Sb4Se3Te3 (space group Cm, #8) was studied in rVV10, where its volume per atom equals 31.2 Å³ per atom. TaWC (space group Cm, #8) was studied in hybrid DFT (HSE06), where its volume per atom equals 12.9 Å³ per atom. Within PET-MAD-S 1.6 (machine-learned potential), V2AgCu (space group P4mm) is found to have a volume per atom of 13.9 Å³ per atom. In4Sb3Se (space group Pmm2) was studied in DFT (LDA), where its volume per atom equals 26.3 Å³ per atom. Cd2YPO6 (space group R-3, #148) was studied in DFT (r2SCAN), where its volume per atom equals 11.2 Å³ per atom. Within DFT (r2SCAN), SrBrCl (space group P4/nmm, #129) ((1,1) superlattice) is found to have a volume per atom of 31.2 Å³ per atom. Within PET-MAD-S 1.6 (machine-learned potential), HgTl2Cl2 (space group I4/mmm, #139) is found to have a volume per atom of 36.7 Å³ per atom. Within hybrid DFT (HSE06), NbRh2Al3 (space group P4/mmm, #123) is found to have a volume per atom of 14.2 Å³ per atom. SrF2 (space group P-62m, #189) was studied in DFT-PBEsol, where its volume per atom equals 14.3 Å³ per atom. In the lab, SrF2 (Fm-3m) shows a volume of 15.54 Å³/atom (diffraction). ScGa2Al2N5 (space group R3m, #160) ((0001) biaxial strain, ε = -0.5%) was studied in hybrid DFT (HSE06), where its volume per atom equals 11.5 Å³ per atom. VTi2SiC4 (space group P3m1, #156) was studied in DFT (r2SCAN), where its volume per atom equals 11.9 Å³ per atom. Sr2Ir2AlSi (space group P4mm) was studied in DFT (r2SCAN), where its volume per atom equals 23.7 Å³ per atom. Within SG4, Mg3CdS4 (space group P-4m2, #115) is found to have a volume per atom of 23.0 Å³ per atom. SrO2 (space group Immm, #71) (+2% axial strain in the [100] direction) was studied in hybrid DFT (HSE06), where its volume per atom equals 15.4 Å³ per atom. In the lab, unstrained SrO2 (I4/mmm) shows a volume of 13.76 Å³/atom (diffraction). zincblende BP (space group F-43m, #216) was studied in DFT (r2SCAN), where its volume per atom equals 11.7 Å³ per atom. In the lab, it shows a volume of 11.68 Å³/atom (diffraction). Within PET-OMAD-S (machine-learned potential), In3Al2N3P2 (space group Cm, #8) is found to have a volume per atom of 16.6 Å³ per atom. Within r2SCAN+D3(BJ)-ATM, Cu2SnSSe2 (space group Cmc21, #36) is found to have a volume per atom of 21.9 Å³ per atom. Within DFT-PBEsol, Cs2Li2ZrSe4 (space group C222, #21) is found to have a volume per atom of 30.8 Å³ per atom. Within vdW-DF-cx, NbNi5 (space group P-62m, #189) is found to have a volume per atom of 11.5 Å³ per atom. Within DFT-PBEsol, Mg4STe3 (space group Cm) (+2% biaxial strain in the (001) plane) is found to have a volume per atom of 30.7 Å³ per atom. Al5C3N (space group P63mc, #186) ((10-10) biaxial strain, ε = +3%) was studied in DFT (r2SCAN), where its volume per atom equals 11.8 Å³ per atom. Experiment gives unstrained Al5C3N (P63mc) a volume of 11.22 Å³/atom (diffraction). AgAuSn (space group I4mm) was studied in DFT-PBEsol, where its volume per atom equals 19.3 Å³ per atom. GeO (space group P4/nmm, #129) was studied in r2SCAN+rVV10, where its volume per atom equals 13.6 Å³ per atom. Within DFT (r2SCAN), MnGa2 (space group P6/mmm, #191) is found to have a volume per atom of 15.8 Å³ per atom.